Simulation summary

Crystal; Symmetry; Functional; Result; measured
RuCoNi; I4mm; MACE-MPA-0 (machine-learned potential); "single-crystal elastic constant C44 148.6 GPa; VRH Poisson's ratio 0.274; polycrystalline longitudinal sound velocity 6.208 km s⁻¹; shear sound speed (polycrystalline) 3.464 km s⁻¹; Debye temperature ΘD from the average sound velocity 501.3 K"; -
BaMn2HfO6; R3; PET-OMat-S (machine-learned potential); "single-crystal elastic constant C44 39.89 GPa; VRH Poisson's ratio 0.290; polycrystalline longitudinal sound velocity 5.218 km s⁻¹; shear sound speed (polycrystalline) 2.840 km s⁻¹; Debye temperature ΘD from the average sound velocity 401.6 K"; -
NbRu2Al; P4/mmm; PET-OMAD-S (machine-learned potential); "single-crystal elastic constant C44 105.2 GPa; VRH Poisson's ratio 0.279; polycrystalline longitudinal sound velocity 6.358 km s⁻¹; shear sound speed (polycrystalline) 3.523 km s⁻¹; Debye temperature ΘD from the average sound velocity 480.8 K"; -
GaAl2As2Sb; P3m1; PET-OMat-S (machine-learned potential); "single-crystal elastic constant C44 29.20 GPa; VRH Poisson's ratio 0.254; HV (empirical estimate) 4.954 GPa; polycrystalline longitudinal sound velocity 4.844 km s⁻¹; shear sound speed (polycrystalline) 2.783 km s⁻¹; Debye temperature ΘD from the average sound velocity 311.3 K"; -
ordered InSe0.75S0.25; P3m1; PET-OMat-S+D3(BJ) (machine-learned potential); "single-crystal elastic constant C44 9.59 GPa; VRH Poisson's ratio 0.277"; -
GaTe; P6_3mc; PBE+D3(BJ); single-crystal elastic constant C44 10.97 GPa; -
Ga2AlP2Sb; P3m1; PBEsol; "single-crystal elastic constant C44 34.93 GPa; VRH Poisson's ratio 0.270; HV (empirical estimate) 5.764 GPa; polycrystalline longitudinal sound velocity 5.346 km s⁻¹; shear sound speed (polycrystalline) 3.003 km s⁻¹; Debye temperature ΘD from the average sound velocity 350.4 K"; -
Li2TaPO6; R3; PET-OMat-S (machine-learned potential); "single-crystal elastic constant C44 160.1 GPa; VRH Poisson's ratio 0.194; polycrystalline longitudinal sound velocity 7.726 km s⁻¹; shear sound speed (polycrystalline) 4.758 km s⁻¹; Debye temperature ΘD from the average sound velocity 748.9 K"; -
In2GaP2As; P3m1; PET-MAD-S 1.6 (machine-learned potential); "single-crystal elastic constant C44 28.83 GPa; VRH Poisson's ratio 0.280; HV (empirical estimate) 4.956 GPa; polycrystalline longitudinal sound velocity 4.696 km s⁻¹; shear sound speed (polycrystalline) 2.596 km s⁻¹; Debye temperature ΘD from the average sound velocity 295.3 K"; -
InN; -; PBE; "single-crystal elastic constant C44 47.15 GPa; VRH Poisson's ratio 0.309; HV (empirical estimate) 8.044 GPa; polycrystalline longitudinal sound velocity 5.383 km s⁻¹; shear sound speed (polycrystalline) 2.831 km s⁻¹; Debye temperature ΘD from the average sound velocity 373.3 K"; "Vickers hardness = 11.2 GPa, Debye temperature = 660 K (calorimetric, fit over narrow temperature range, heat capacity Debye fit); InN (P63mc): C44 = 55 GPa (film, grazing-incidence inelastic x-ray scattering)"
CuCoAl2; P4/mmm; PET-OMat-S (machine-learned potential); "single-crystal elastic constant C44 112.1 GPa; VRH Poisson's ratio 0.309; polycrystalline longitudinal sound velocity 6.200 km s⁻¹; shear sound speed (polycrystalline) 3.259 km s⁻¹; Debye temperature ΘD from the average sound velocity 469.2 K"; -
ordered Ba0.5Sr0.5FCl; R-3m; PET-MAD-S 1.6 (machine-learned potential); single-crystal elastic constant C44 11.69 GPa; -